Calculated properties

| compound | space group | system | functional | remark | result | experiment |
|---|---|---|---|---|---|---|
| TaTi4C5 | I4/m | (001) surface, 6.5 Å film | HSE06 | - | WF 3.97 eV | - |
| Ca4Mg2As2BiSb | Cm | - | r2SCAN0 | doubtful: it includes the strain energy of another functional's geometry | mixing enthalpy with respect to Cmc21 Ca2MgAsSb and Cmc21 Ca2MgAsBi 0.681 meV/atom | - |
| (1 0 1)-oriented WPtAu surface | P4/nmm, tetragonal | 8.1 Å film | PBEsol | - | WF 5.11 eV | - |
| PdSeO3 | C2/m, monoclinic | - | HSE06 | - | computed Eg 2.51 eV | PdSeO3 (P21/m): optical gap 2.71 eV (nanostructure, 2 layers, UV-vis absorption) |
| CrIrNi | P21/m | (010) surface, 4.2 Å film | TM | - | WF 5.14 eV | - |
| MgHg3Te4 | R3m | (11-20) surface, 9.2 Å film | PBEsol | - | surface energy 0.21 J/m^2 | - |
| MnFeGa2 | P4/mmm, tetragonal | neutral Ga-on-Mn antisite (GaMn), 32-atom cell | PBEsol | - | mean density of states in a window of roughly ±0.4 eV centred on EF 0.748 states/eV per atom; spin polarisation near the Fermi level -49.02 %; total spin moment ms of the cell 29.3 μB; highest spin magnetic moment among all atomic sites 2.615 μB | - |
| Nb5Ga2Sb | I4/mcm, tetragonal | neutral C interstitial defect (C_i), 32-atom cell, from the pure elements | PET-OMat-S (machine-learned potential) | - | E_f 0.61 eV | - |
| In3Ga2AsSb4 | Cm, monoclinic | - | MACE-MPA-0+D3(BJ) (machine-learned potential) | - | G_VRH 20.57 GPa; Hill-averaged Young's modulus 54.17 GPa; Poisson's ratio νH in the Hill approximation 0.317; theoretical Vickers hardness (Hv, empirical model) 3.106 GPa; longitudinal wave velocity of the polycrystalline aggregate 3.696 km/s; shear sound speed (polycrystalline) 1.915 km/s | - |
| Y4As3Te | P63/mmc | neutral As vacancy (site 1 of 2), 48-atom cell | HSE06 | - | mean density of states in a window of roughly ±0.4 eV centred on EF 0.259 states/eV per atom | - |
| Bi2Te3 | Pnma | sheet, 1 layer | LDA | - | harmonic average of the effective mass of holes over crystal directions 0.592 mₑ | - |
| (1 0 0)-oriented BaMg5Pt2 surface | Immm, orthorhombic | 10.8 Å film | r2SCAN+SOC | doubtful: it includes the strain energy of another functional's geometry | surface energy 0.88 J/m^2 | - |
| NiPtBi2 | P-3m1, trigonal | - | PBEsol | - | mean density of states in a window of roughly ±0.4 eV centred on EF 0.556 states/eV per atom | - |
| AcZnPO | R-3m, rhombohedral | Lu-for-Ac substitution (LuAc), 1 in 8 | r2SCAN | - | a-axis length 4.086 Å; c-axis length 32.27 Å; avg. dopant–NN distance (4 neighbors) 2.202 Å; relative change in volume per atom -2.364 % | - |
| BaMg2AgGe | I4mm | Si substituting for Ge, 1 in 5 | LDA | doubtful: it includes the strain energy of another functional's geometry | substitution energy 0.43 eV | - |
| SrMg2Pt | R3m, rhombohedral | - | HISS | - | computed Eg 0.00 eV | - |